Simulation summary

r2SCAN+rVV10 gives a Hg2CuBS4(1 0 3) slab (space group I-4, no. 82) an E_surf of 0.5 J m-2.
r2SCAN+rVV10 predicts that In4S (space group I4/m) has a V/N of 24 Å^3/atom.
r²SCAN gives Al9Pt3Na2 (space group Cmcm, no. 63) a ΔEf of -0.7 eV per atom.
r²SCAN gives a RhNiB(1 1 0) slab (space group Pnma, no. 62) (no spin) a WF of 4.9 eV.
r²SCAN predicts that PtHf3N (space group Cmcm, no. 63) has a calculated density of 15.00 g/cm^3, a ΔE vs. competing phases of -13 meV/atom, an atomisation energy per atom of 7.28 eV per atom and a D(EF) of 0.43 per eV per atom.
HSE gives hexagonal Y2O2S (space group P-3m1, no. 164) a calculated energy band gap of 4.2 eV. As measured, it has a band gap of 4.7 eV.
r2SCAN+rVV10 gives a Bi3YS6(11-20) slab (space group R-3, no. 148) an E_surf of 0.4 J m-2.
HSE06 with independent particles, at long wavelengths predicts that Mn2CaF10 (space group C2, no. 5) has a HSE06 independent-particle birefringence in the long-wavelength limit of 0.106 and a HSE06 independent-particle refractive index in the long-wavelength limit of 1.54.
r²SCAN predicts that Ni2Hf2Si3 (space group Cmcm, no. 63) has a V/N of 14 Å^3/atom.
r2SCAN+rVV10 gives SnPt2Li2 (space group P-1, no. 2) a ΔEf of -0.6 eV per atom.
a photodiode's simulation (drift-diffusion, with HSE06's gap and AMSET on r2SCAN's bands) predicts that Ge3WO6 (space group C2/c) (remark: for evenly absorbed light, since the calculation absorbs none) has a bandwidth (BW) as a photodiode of 4.43 GHz and a photodiode saturation current density of 2674.6 A/cm².
r2SCAN, of the electrons alone, at long wavelengths predicts that Sr6YAl(BO3)6 (space group R-3) has a birefringence Δn of 0.015 and an index of refraction of 1.736.
r2SCAN with the coupling to phonons predicts that Ca2Zn (space group I4/mmm) has a γ (r2SCAN, with SOC correction if any) of 7.43 mJ/(mol K²).
GGA-PBEsol predicts that TiLa3O (space group Pm-3m, no. 221) has a net magnetization of 0.0 Bohr magnetons per atom.
r2SCAN+rVV10 predicts that Sn3NaTe4 (space group Cmmm, no. 65) has a ΔEf of -0.4 eV per atom.
HSE06, on the structure from r2SCANh predicts that SrSnGeO5 (space group C2/c) has a high-frequency dielectric constant (HSE06) of 3.30.
r²SCAN predicts that HfGe (space group Cmcm, no. 63) has a shear modulus G of 67 GPa and a Young's modulus of elasticity of 172 GPa.
HSE predicts that PbTb2Te (space group I41/amd, no. 141) has a calculated density of 8.92 g/cm^3 and a ΔE vs. competing phases of -22 meV/atom.
r²SCAN gives Th3P4-type La3S4 a V/N of 24 Å^3/atom. Measurements on it find a volume of 23.52 Å³/atom (diffraction).
r²SCAN predicts that ThCr2Si2-type Pd2BaAs2 has a calculated density of 7.80 g/cm^3, a ΔE vs. competing phases of 25 meV/atom, an atomisation energy per atom of 4.02 eV per atom and a D(EF) of 0.43 per eV per atom.
r²SCAN gives LiTiPt2 (space group I4/mmm) a calculated density of 13.03 g/cm^3, a ΔE vs. competing phases of -40 meV/atom, an atomisation energy per atom of 5.33 eV per atom and a D(EF) of 0.35 per eV per atom.
r²SCAN predicts that GaFe3Ge2 (space group P6/mmm, no. 191) has a shear modulus G of 78 GPa and a Young's modulus of elasticity of 194 GPa.
r²SCAN gives Nb4MoSe2S2 (space group C2/m) a shear modulus G of 57 GPa and a Young's modulus of elasticity of 150 GPa.
r2SCAN+rVV10 gives an AuSc3O(1 3 0) slab (space group Imma, no. 74) an E_surf of 1.9 J m-2.